First-principles data

Compound & Space group & Functional & Atomic volume [Å³/atom] & measured \\
\hline
ditantalum boride & Pbcn & PET-OMat-S (machine-learned potential) & 14.9 & Ta2B (I4/mcm): volume 13.56 Å³/atom (diffraction) \\